DFT results

HSE predicts that orthorhombic inverse perovskite Ca3OSi in Pnma has a calculated band-gap energy of 0.61 eV. When it is measured, the band gap is 0.87 eV (powder, diffuse reflectance).

HSE predicts that Ag3UCl2F6 in C2/m has a calculated band-gap energy of 2.96 eV.

HSE predicts that K2Sc2Se6U in C2/m has a calculated band-gap energy of 2.35 eV.

HSE gives K4O12PuU3 in Im-3m a calculated band-gap energy of 2.20 eV.